{"compound": "Nb2Ru3", "space_group": "I4/mmm", "method": "DFT (r2SCAN)", "a [angstrom]": 3.179, "c-axis length [angstrom]": 15.48, "crystal density [g/cm3]": 10.38, "⟨d_NN⟩ [angstrom]": 2.628}
{"compound": "VP4", "space_group": "C2/c", "system": "+1.5% biaxial strain in the (100) plane", "method": "DFT (r2SCAN)", "a [angstrom]": 5.224, "b [angstrom]": 11.12, "c-axis length [angstrom]": 5.929, "crystal density [g/cm3]": 3.616, "⟨d_NN⟩ [angstrom]": 2.235, "shortest V–X distance (X in the first shell) [angstrom]": 2.354, "experiment": "VP4 (C2/c): a = 5.259, b = 10.997, c = 5.879 Å (structure refinement, on the paper's own axes)"}
{"compound": "RuCoCuAl", "space_group": "P4mm", "method": "DFT (PBEsol)", "a [angstrom]": 2.914, "c-axis length [angstrom]": 5.678, "crystal density [g/cm3]": 8.629, "⟨d_NN⟩ [angstrom]": 2.475, "shortest Al–X distance (X in the first shell) [angstrom]": 2.468, "maximum first-shell Al–neighbour separation r_max [angstrom]": 3.004}
{"compound": "Y4Hf3", "space_group": "I4/mmm", "system": "(001)-plane biaxial strain: +2%", "method": "DFT (r2SCAN)", "a [angstrom]": 3.350, "c-axis length [angstrom]": 35.07, "crystal density [g/cm3]": 7.519, "⟨d_NN⟩ [angstrom]": 3.273, "shortest Hf–X distance (X in the first shell) [angstrom]": 3.105, "maximum first-shell Hf–neighbour separation r_max [angstrom]": 3.413}
{"compound": "Pb2Sn2S3Te", "space_group": "Cm", "method": "DFT (PBEsol)", "a [angstrom]": 14.01, "b [angstrom]": 4.206, "c-axis length [angstrom]": 7.248, "crystal density [g/cm3]": 6.896, "⟨d_NN⟩ [angstrom]": 2.853, "lattice angle β of the conventional cell [deg]": 99.16}
{"compound": "h-zirconium ruthenium phosphide", "space_group": "P-62m", "method": "DFT (r2SCAN)", "a [angstrom]": 6.448, "c-axis length [angstrom]": 3.806, "crystal density [g/cm3]": 8.116, "⟨d_NN⟩ [angstrom]": 2.545, "experiment": "a = 6.459, c = 3.778 Å (Fe2P type, 298 K)"}
{"compound": "RuPt2NiAl4", "space_group": "Cmmm", "system": "(010)-plane biaxial strain: -2%", "method": "DFT (r2SCAN)", "a [angstrom]": 5.624, "b [angstrom]": 12.47, "c-axis length [angstrom]": 3.009, "crystal density [g/cm3]": 10.35, "⟨d_NN⟩ [angstrom]": 2.539, "shortest Ru–X distance (X in the first shell) [angstrom]": 2.534}
{"compound": "Mn6Si3Ge", "space_group": "R3m", "system": "at 6 GPa", "method": "DFT (PBEsol)", "a [angstrom]": 4.868, "c-axis length [angstrom]": 17.67, "crystal density [g/cm3]": 6.682, "⟨d_NN⟩ [angstrom]": 2.399, "shortest Si–X distance (X in the first shell) [angstrom]": 2.383, "maximum first-shell Si–neighbour separation r_max [angstrom]": 2.456}
{"compound": "Mo3Co4Ni5", "space_group": "P4/mmm", "system": "-0.75% axial strain in the [110] direction", "method": "DFT (r2SCAN)", "a [angstrom]": 3.545, "c-axis length [angstrom]": 10.93, "crystal density [g/cm3]": 9.880, "⟨d_NN⟩ [angstrom]": 2.493, "shortest Ni–X distance (X in the first shell) [angstrom]": 2.496, "maximum first-shell Ni–neighbour separation r_max [angstrom]": 2.596}
{"compound": "SrCuSF", "space_group": "P4/nmm", "method": "hybrid DFT (HSE06)", "a [angstrom]": 3.963, "c-axis length [angstrom]": 8.697, "crystal density [g/cm3]": 4.918, "⟨d_NN⟩ [angstrom]": 2.447, "experiment": "a = 3.957, c = 8.66 Å (diffraction)"}
{"compound": "NbMn2Te6", "space_group": "C2/m", "system": "(010)-plane biaxial strain: +1.6%", "method": "rVV10", "a [angstrom]": 15.29, "b [angstrom]": 3.755, "c-axis length [angstrom]": 9.104, "crystal density [g/cm3]": 6.532, "⟨d_NN⟩ [angstrom]": 2.691, "shortest Mn–X distance (X in the first shell) [angstrom]": 2.659}
{"compound": "BaAl2Fe2O7", "space_group": "P63/m", "system": "pressurized to 4.5 GPa", "method": "hybrid DFT (HSE06)", "a [angstrom]": 5.023, "c-axis length [angstrom]": 13.40, "crystal density [g/cm3]": 4.709, "⟨d_NN⟩ [angstrom]": 1.874, "⟨d⟩ from the Fe site to its 6 NNs [angstrom]": 2.015}
{"compound": "ZnCdSn4O6", "space_group": "Pm", "system": "at 2.5 GPa", "method": "DFT (r2SCAN)", "a [angstrom]": 5.571, "b [angstrom]": 4.024, "c-axis length [angstrom]": 8.932, "crystal density [g/cm3]": 6.209, "⟨d_NN⟩ [angstrom]": 2.079, "shortest Zn–X distance (X in the first shell) [angstrom]": 1.919}
{"compound": "C14H8Se2", "space_group": "Pbca", "system": "pressurized to 4 GPa", "method": "HSE06+D3", "a [angstrom]": 6.227, "b [angstrom]": 8.421, "c-axis length [angstrom]": 17.51, "crystal density [g/cm3]": 2.417, "⟨d_NN⟩ [angstrom]": 1.224, "shortest Se–X distance (X in the first shell) [angstrom]": 1.864, "experiment": "C14H8Se2 (Pbca): a = 6.542, b = 9.1, c = 19.268 Å (293 K, diffraction, on the paper's own axes)"}
{"compound": "Al2SeSCl2", "space_group": "Pm", "system": "-1.2% axial strain in the [010] direction", "method": "HSE06+D3", "a [angstrom]": 6.419, "b [angstrom]": 3.659, "c-axis length [angstrom]": 6.428, "crystal density [g/cm3]": 2.595, "⟨d_NN⟩ [angstrom]": 2.170, "shortest S–X distance (X in the first shell) [angstrom]": 2.301}
{"compound": "FeGaAl", "space_group": "I4mm", "system": "pressurized to 2 GPa", "method": "hybrid DFT (HSE06)", "a [angstrom]": 2.990, "c-axis length [angstrom]": 8.266, "crystal density [g/cm3]": 6.855, "⟨d_NN⟩ [angstrom]": 2.466, "shortest Ga–X distance (X in the first shell) [angstrom]": 2.491, "maximum first-shell Ga–neighbour separation r_max [angstrom]": 2.990}
{"compound": "V5MnFe4", "space_group": "P4/mmm", "system": "(001)-plane biaxial strain: +3%", "method": "DFT (PBEsol)", "a [angstrom]": 2.923, "c-axis length [angstrom]": 13.73, "crystal density [g/cm3]": 7.547, "⟨d_NN⟩ [angstrom]": 2.478, "shortest Fe–X distance (X in the first shell) [angstrom]": 2.476, "maximum first-shell Fe–neighbour separation r_max [angstrom]": 2.494}
{"compound": "MoH3F3", "space_group": "R3m", "system": "pressurized to 12 GPa", "method": "HSE06+D3", "a [angstrom]": 6.275, "c-axis length [angstrom]": 4.618, "crystal density [g/cm3]": 4.934, "⟨d_NN⟩ [angstrom]": 1.754, "shortest F–X distance (X in the first shell) [angstrom]": 2.047, "maximum first-shell F–neighbour separation r_max [angstrom]": 2.104}
{"compound": "Ti2BN", "space_group": "Cmcm", "system": "+3% uniaxial strain along [010]", "method": "DFT (r2SCAN)", "a [angstrom]": 3.111, "b [angstrom]": 17.64, "c-axis length [angstrom]": 2.998, "crystal density [g/cm3]": 4.867, "⟨d_NN⟩ [angstrom]": 1.981, "shortest Ti–X distance (X in the first shell) [angstrom]": 2.052}
{"compound": "CaTcF6", "space_group": "P312", "method": "DFT (PBEsol)", "a [angstrom]": 5.215, "c-axis length [angstrom]": 5.002, "crystal density [g/cm3]": 3.551, "⟨d_NN⟩ [angstrom]": 1.973, "d_min(Tc–any atom) [angstrom]": 1.932}
{"compound": "B3N2As", "space_group": "R32", "system": "(0001)-plane biaxial strain: -1.5%", "method": "r²SCAN+rVV10", "a [angstrom]": 4.349, "c-axis length [angstrom]": 28.50, "crystal density [g/cm3]": 2.889, "⟨d_NN⟩ [angstrom]": 1.535, "shortest N–X distance (X in the first shell) [angstrom]": 1.425, "maximum first-shell N–neighbour separation r_max [angstrom]": 1.450}
{"compound": "MgNiSn2O6", "space_group": "R3", "system": "spin-unpolarized", "method": "DFT (r2SCAN)", "a [angstrom]": 5.252, "c-axis length [angstrom]": 14.03, "crystal density [g/cm3]": 6.189, "⟨d_NN⟩ [angstrom]": 2.040}
{"compound": "strontium metatantalate (SrTa2O6)", "space_group": "P4/mmm", "system": "(001)-plane biaxial strain: +2%", "method": "hybrid DFT (HSE06)", "a [angstrom]": 4.007, "c-axis length [angstrom]": 7.881, "crystal density [g/cm3]": 7.157, "⟨d_NN⟩ [angstrom]": 2.058, "shortest Ta–X distance (X in the first shell) [angstrom]": 1.905, "maximum first-shell Ta–neighbour separation r_max [angstrom]": 2.036}
{"compound": "Ni3Si4", "space_group": "C2/m", "system": "(010)-plane biaxial strain: +2.4%", "method": "DFT (r2SCAN)", "a [angstrom]": 11.03, "b [angstrom]": 3.533, "c-axis length [angstrom]": 4.744, "crystal density [g/cm3]": 5.345, "⟨d_NN⟩ [angstrom]": 2.328, "shortest Ni–X distance (X in the first shell) [angstrom]": 2.310}
{"compound": "indium monotelluride (InTe)", "space_group": "Pm-3m", "system": "pressurized to 1.5 GPa", "method": "DFT (r2SCAN)", "a [angstrom]": 3.820, "crystal density [g/cm3]": 7.223, "⟨d_NN⟩ [angstrom]": 3.308, "shortest Te–X distance (X in the first shell) [angstrom]": 3.308, "maximum first-shell Te–neighbour separation r_max [angstrom]": 3.308, "ΔV/V [%]": -3.236, "experiment": "InTe (I4/mcm) at ambient pressure: density = 6.29 g/cm³ (298 K)"}
{"compound": "Nb6C5N", "space_group": "P-31m", "method": "DFT (r2SCAN)", "a [angstrom]": 5.356, "c-axis length [angstrom]": 5.366, "crystal density [g/cm3]": 7.865, "⟨d_NN⟩ [angstrom]": 2.227, "shortest C–X distance (X in the first shell) [angstrom]": 2.221, "maximum first-shell C–neighbour separation r_max [angstrom]": 2.243}
{"compound": "Pb3MgSe4", "space_group": "R-3m", "system": "+1.5% uniaxial strain along [1-100]", "method": "DFT (r2SCAN)", "a [angstrom]": 4.274, "c-axis length [angstrom]": 41.90, "crystal density [g/cm3]": 7.298, "⟨d_NN⟩ [angstrom]": 2.969, "shortest Pb–X distance (X in the first shell) [angstrom]": 3.055, "maximum first-shell Pb–neighbour separation r_max [angstrom]": 3.100}
{"compound": "RhPt5", "space_group": "P4/mmm", "system": "+1.5% biaxial strain in the (001) plane", "method": "DFT (r2SCAN)", "a [angstrom]": 2.810, "c-axis length [angstrom]": 11.56, "crystal density [g/cm3]": 19.62, "⟨d_NN⟩ [angstrom]": 2.756, "shortest Pt–X distance (X in the first shell) [angstrom]": 2.719, "maximum first-shell Pt–neighbour separation r_max [angstrom]": 2.810}
{"compound": "Ga2AlB2P5", "space_group": "R3m", "system": "+1% axial strain in the [0001] direction", "method": "DFT (r2SCAN)", "a [angstrom]": 3.597, "c-axis length [angstrom]": 45.21, "crystal density [g/cm3]": 3.372, "⟨d_NN⟩ [angstrom]": 2.143, "shortest Ga–X distance (X in the first shell) [angstrom]": 2.274, "maximum first-shell Ga–neighbour separation r_max [angstrom]": 2.349}
{"compound": "C10H6B2F4N4", "space_group": "C2/m", "system": "pressurized to 4 GPa", "method": "r²SCAN+D3(BJ)", "a [angstrom]": 10.52, "b [angstrom]": 8.982, "c-axis length [angstrom]": 5.018, "crystal density [g/cm3]": 2.028, "⟨d_NN⟩ [angstrom]": 1.216, "shortest H–X distance (X in the first shell) [angstrom]": 1.060, "experiment": "C10H6B2F4N4 (C2/m): a = 10.974, b = 9.604, c = 5.526 Å (295 K, X-ray diffraction, on the paper's own axes)"}
{"compound": "Y8Te3", "space_group": "C2/m", "system": "(100)-plane biaxial strain: +1%", "method": "DFT (r2SCAN)", "a [angstrom]": 31.33, "b [angstrom]": 4.137, "c-axis length [angstrom]": 24.71, "crystal density [g/cm3]": 5.423, "⟨d_NN⟩ [angstrom]": 3.170, "shortest Y–X distance (X in the first shell) [angstrom]": 3.114, "experiment": "Y8Te3 (C2/m): a = 31.153, b = 4.07, c = 24.375 Å (296 K, Guinier X-ray powder diffraction, on the paper's own axes)"}
{"compound": "C18H10Cl2O2Se2", "space_group": "P-1", "method": "r²SCAN+D3(BJ)", "a [angstrom]": 3.878, "b [angstrom]": 8.812, "c-axis length [angstrom]": 11.29, "crystal density [g/cm3]": 2.106, "⟨d_NN⟩ [angstrom]": 1.274, "shortest Cl–X distance (X in the first shell) [angstrom]": 1.738}